Q: What does r²SCAN give for Ga7Sb5Te3 (R3m)?
A: The density is 5.49 g/cm³, the energy above competing phases is 24 meV/atom and the cohesive energy is 2.91 eV/atom.

Task: estimate the r2SCAN+U result for trirutile FeCoLiF6.
Answer: energy of formation -2.68 eV/atom

Task: estimate the r2SCAN+rVV10 result for trigonal Mg2NaPBr2 (P-3m1, trigonal).
Answer: density 3.23 g/cm³, energy above competing phases 56 meV/atom and cohesive energy 3.19 eV/atom

Task: estimate the HSE result for tetragonal AgK6O2Cl (P4/mmm, tetragonal).
Answer: calculated least direct gap 1.87 eV, density 2.35 g/cm³ and energy above competing phases 33 meV/atom

Task: estimate the GW (G0W0 from r2SCAN) result for cubic cesium hexafluoroantimonate (Fm-3m, cubic).
Answer: calculated band gap 11.49 eV

Q: What does r2SCAN with spin-orbit coupling in second variation give for tetragonal N2H8MnCl6 (I4/m, tetragonal)?
A: The orbital moment of the most magnetic atom in r2SCAN is 0.000 μB.

Task: estimate the r²SCAN result for Ti6CuGe2 (P-62m).
Answer: energy of formation -0.44 eV/atom

Task: estimate the r²SCAN result for monoclinic lithium nickel oxide (P21/c, monoclinic).
Answer: calculated least direct gap 0.87 eV
Experiment gives LiNiO2 (R-3m) a band gap of 0.4 eV (powder).

Task: estimate the r2SCAN+rVV10 result for orthorhombic sodium chromate (Cmcm, orthorhombic).
Answer: volume 13.2 Å³/atom
When it is measured, the volume is 13.84 Å³/atom (diffraction).

Task: estimate the PBEsol+U result for LiMnVCl6 (P312) (remark: relaxed again to a c axis 8% longer than its try's).
Answer: static permittivity 6.2

Q: What does r²SCAN give for Ho2CuGe4O12 (P-1) (remark: 4f moments left out; the magnetic order is undecided)?
A: The net moment is 0.05 μB/atom.

Q: What does r2SCAN+rVV10 give for hexagonal AgLiCl2 (P63mc, hexagonal)?
A: The volume is 18.8 Å³/atom.

Task: estimate the r²SCAN result for hexagonal NbYC2 (P63/mmc, hexagonal).
Answer: volume 13.5 Å³/atom

Task: estimate the HSEsol result for cubic KCs2SbBr6 (Fm-3m, cubic).
Answer: calculated band gap 3.54 eV

Task: estimate the r²SCAN result for orthorhombic HgLuCsTe3 (Cmcm, orthorhombic).
Answer: density 6.60 g/cm³, energy above competing phases -13 meV/atom and cohesive energy 3.17 eV/atom

Task: estimate the HSE result for monoclinic TaBr2F2 (Pc, monoclinic).
Answer: calculated least direct gap 1.94 eV

Q: What does HSE give for cubic BHS (P213, cubic)?
A: The calculated least direct gap is 4.72 eV.

Task: estimate the r2SCAN+DMFT on the frontier bands at 600 K result for monoclinic Cr2Sr3O8 (C2/c, monoclinic) (bands: r2scan, kelvin: 600).
Answer: instantaneous local moment along one axis by DMFT on the frontier bands 1 μB

Task: estimate the r²SCAN result for pyrite-type nickel diselenide (Pa-3, cubic).
Answer: bulk modulus 73 GPa

Task: estimate the r²SCAN result for cubic FeNi2Ge (Fm-3m, cubic).
Answer: shear modulus 44 GPa and Young's modulus 123 GPa

Task: estimate the GGA-PBE result for orthorhombic MgBa (Cmcm, orthorhombic).
Answer: energy of formation -0.01 eV/atom

Task: estimate the HSE result for monoclinic Ba2ZrO5 (Cm, monoclinic).
Answer: calculated least direct gap 4.78 eV and density 5.49 g/cm³

Q: What does r²SCAN give for tetragonal PdIr3Ta4 (P4/mmm, tetragonal)?
A: The volume is 15.9 Å³/atom.

Q: What does r²SCAN give for LaZrAs (I4/mmm)?
A: The net moment is 0.00 μB/atom.

Q: What does r²SCAN give for orthorhombic PtLi2H2 (Immm, orthorhombic)?
A: The net moment is 0.00 μB/atom.

Q: What does HSE give for cubic AlLiK2F6 (Fm-3m, cubic)?
A: The calculated band gap is 10.22 eV.

Task: estimate the r²SCAN result for trigonal BiTlO2 (P31, trigonal).
Answer: calculated band gap 2.14 eV

Q: What does r²SCAN give for orthorhombic CdK2O2 (Ibam, orthorhombic)?
A: The density is 3.83 g/cm³, the energy above competing phases is 26 meV/atom and the cohesive energy is 2.96 eV/atom.

Task: estimate the r²SCAN result for hexagonal TaPbS2 (P63/mmc, hexagonal).
Answer: volume 21.9 Å³/atom

Q: What does r²SCAN give for orthorhombic cesium dicyanamide (Ima2, orthorhombic)?
A: The volume is 21.1 Å³/atom.

Q: What does r2SCAN+U give for KMnVO4 (P321)?
A: The density is 3.04 g/cm³ and the energy above competing phases is -11 meV/atom.

Task: estimate the r²SCAN result for orthorhombic W7TaH (Pmm2, orthorhombic).
Answer: energy of formation 0.00 eV/atom